Calculated properties

L10 iron platinum [P4/mmm], -0.8% biaxial strain parallel to (001) / WC / electronic density of states near the Fermi level (within about 0.2 eV) 0.624 states/eV per atom / Fermi velocity averaged over the Fermi surface 5.188 10⁵ m/s / DOS spin polarization near E$_F$ -33.93 % / largest atomic spin magnetic moment 2.804 μB / energy relative to the unstrained structure 1.982 meV atom⁻¹ / mean in-plane stress σ$_∥$ (positive = tensile) -3.033 GPa [measured: FePt (P4/mmm): ordered moment 2.8 μB (for Fe, by neutron diffraction, on a bulk sample)]
TiNiAl2 [I4/mmm], +1.5% uniaxial strain along [001] / BLYP / electronic density of states near the Fermi level (within about 0.2 eV) 1.006 states/eV per atom / Fermi velocity averaged over the Fermi surface 2.233 10⁵ m/s / DOS spin polarization near E$_F$ 17.02 % / largest atomic spin magnetic moment 0.891 μB
MoReS4 [P-6m2], on the lattice of MoReSe4 / rev-vdW-DF2 / electronic density of states near the Fermi level (within about 0.2 eV) 0.473 states/eV per atom
W$_4$MoN$_5$ [P$\bar{6}$m2] / GGA-PBEsol / electronic density of states near the Fermi level (within about 0.2 eV) 0.518 states/eV per atom
MoAl$_3$ [I4/mmm], +0.8% strain applied along the [110] axis / LDA / electronic density of states near the Fermi level (within about 0.2 eV) 0.787 states/eV per atom / Fermi velocity averaged over the Fermi surface 2.960 10⁵ m/s
Au3AgCuIn [P-6m2], at 2.5 GPa / GGA-PBEsol / electronic density of states near the Fermi level (within about 0.2 eV) 0.282 states/eV per atom
TiSnSe$_4$, freestanding sheet, same cell size and shape as HfSnSe$_4$ / GGA-PBEsol (remark: doubtful) / electronic density of states near the Fermi level (within about 0.2 eV) 0.246 states/eV per atom
TiSSe, freestanding sheet, uniaxially strained in-plane by -2.4%, normal to a shortest lattice vector / GFN1-xTB (tight binding) / electronic density of states near the Fermi level (within about 0.2 eV) 0.301 states/eV per atom / energy relative to the unstrained structure 2.579 meV atom⁻¹ / uniaxial membrane stress (negative in compression) -0.938 N/m
AgAl$_3$ [I4/mmm] / PBE+SOC / electronic density of states near the Fermi level (within about 0.2 eV) 0.331 states/eV per atom / Fermi velocity averaged over the Fermi surface 13.32 10⁵ m/s
WMoN2 [P3m1] / GGA-PBE / electronic density of states near the Fermi level (within about 0.2 eV) 0.655 states/eV per atom
NiW [Pmm2] / r²SCAN / electronic density of states near the Fermi level (within about 0.2 eV) 0.835 states/eV per atom
InAlO$_3$ [Pm$\bar{3}$m], P = 6 GPa / r²SCAN / electronic density of states near the Fermi level (within about 0.2 eV) 0.167 states/eV per atom
WCu [P4/nmm], -1.6% biaxial strain parallel to (100) / PW91 / electronic density of states near the Fermi level (within about 0.2 eV) 0.545 states/eV per atom / Fermi velocity averaged over the Fermi surface 3.974 10⁵ m/s
FeVS$_2$Se$_2$ [P$\bar{6}$m2], same cell size and shape as FeTaS$_2$Se$_2$ / rVV10 / electronic density of states near the Fermi level (within about 0.2 eV) 0.612 states/eV per atom / DOS spin polarization near E$_F$ -50.69 % / largest atomic spin magnetic moment 1.580 μB
Ni$_2$MnHg [Fm$\bar{3}$m] / GGA-PBEsol / electronic density of states near the Fermi level (within about 0.2 eV) 0.682 states/eV per atom / Fermi velocity averaged over the Fermi surface 4.247 10⁵ m/s / DOS spin polarization near E$_F$ -39.90 % / largest atomic spin magnetic moment 3.548 μB
SnSTe [P2$_1$/m] / LDA / electronic density of states near the Fermi level (within about 0.2 eV) 0.243 states/eV per atom